Formula, Symmetry, Case, observed, Method, Remark, Result
YNbO4, P21, "(100) surface, 10.2 Å film", -, PBEsol, -, surface energy 1.03 J/m2
C54 TiSi2, Fddd, -, -, LDA, -, average DOS within approximately ±0.2 eV of the Fermi level 0.363 states/eV per atom
ordered In0.5Al0.5N, P3m1, "(11-20) slab, 9.9 Å thick film", "In0.5Al0.5N (alloy, wurtzite, P63mc): optical gap = 2.56 eV (film, sputtered on sapphire, degenerate n-type 10^20-10^21 cm-3, Burstein-Moss shifted)", PBE+D3, -, computed bandgap 1.09 eV
Cd2AsCl, P3m1, "(11-20) slab, 8.9 Å thick film", -, PBEsol, -, conduction band minimum below the vacuum level 4.49 eV
ordered InAl0.5Ga0.5S3, R3, -, -, PBEsol, -, computed largest energy gap near the Fermi level 0.628 eV; computed energy gap between occupied and unoccupied states 0.628 eV
MoP, P6_3/mmc, -, -, PBEsol, -, average DOS within approximately ±0.2 eV of the Fermi level 0.427 states/eV per atom; avg. Fermi velocity vF 6.031 10⁵ m/s
Na2S, Pnma, "(001) surface, 8.3 Å film", -, HSE06@PBE, -, conduction band minimum below the vacuum level 1.70 eV
NaCrN2, I-42d, "V_Na^{0}, supercell of 32 atoms", -, r2SCAN, -, average DOS within approximately ±0.4 eV of the Fermi level 0.250 states/eV per atom; electron spin polarization in an energy window around EF 92.52 %; total spin moment ms of the cell 6.998 μB; largest on-site spin moment 1.202 μB
SnMgO2, Aem2, -, -, rVV10, -, computed lowest direct band-gap energy E_dir 1.776 eV
Si2N2O, Cmc2_1, -, volume = 11.70 Å³/atom (diffraction), MACE-MPA-0+D3(BJ) (machine-learned potential), -, average volume per atom 11.9 A^3/atom
Hf2S2SeTe, Pm, "sheet, 2 layers", -, rev-vdW-DF2, doubtful, average DOS within approximately ±0.2 eV of the Fermi level 0.096 states/eV per atom
ordered Ge0.5Sn0.5O2, Cmmm, "(0 1 0) slab, 10.0 Å thick film", -, rev-vdW-DF2, -, computed lowest direct band-gap energy E_dir 1.044 eV
AuPS4, I-4, "(1 0 0) slab, 6.6 Å thick film", -, PBE, -, conduction band minimum below the vacuum level 5.12 eV
Hf2CSi, Imm2, -, -, PBEsol, -, average volume per atom 14.3 A^3/atom
ordered In0.25Ga0.75Te0.5Se0.5, P3m1, "Ga_Te^{0} (site 1 of 2), supercell of 32 atoms", -, r2SCAN+D3(BJ)-ATM, "doubtful: the moment doesn't fit the electron count, so bands are partly filled on this k-mesh", total spin moment ms of the cell 0.778 μB; largest on-site spin moment 0.097 μB
MgCoF4, Cmmm, -, -, PBEsol, -, lowest optical-branch frequency at the BZ center (negative for an imaginary mode) 78.79 cm⁻¹
WS2, -, "neutral W vacancy in a sheet, under +1.2% of biaxial strain in its plane, 36-atom cell, W-rich", -, PET-OMAD-S+D3(BJ) (machine-learned potential), -, E_form 5.71 eV
TiVP2Te6, C2, "two-dimensional (2D) nanosheet, 1L", -, MACE-MPA-0 (machine-learned potential), doubtful: it includes the strain energy of another functional's geometry, heat of formation -0.24 eV atom⁻¹
InGaNAs, R3m, "(11-20) slab, 7.4 Å thick film", -, LDA, -, ionization potential 4.85 eV
ordered ZnS0.4Te0.6, R3m, "(11-20) slab, 4.1 Å thick film", -, PBEsol, -, ionization potential 5.65 eV
ordered Si2.5Ge1.5C, Cm, "As_Ge (site 2 of 3), 1 out of 9", -, r2SCAN, -, substitutional energy 0.00 eV
orthorhombic PdSi, -, "V_Si^{0}, supercell of 32 atoms", -, PBEsol, -, mean radial shift ⟨Δr⟩ of the defect's first neighbours (negative if inward) -0.001 Å; largest displacement of a host atom 0.099 Å
FeCo, Pm-3m, -, "saturation moment per atom = 2.5 μB (ordered CsCl type, 298 K, atomically ordered, approximate value)", PBEsol, -, net spin moment 2.21 μB/atom
YSc2AlGa2N6, Pmm2, -, -, PBE, -, average volume per atom 11.2 A^3/atom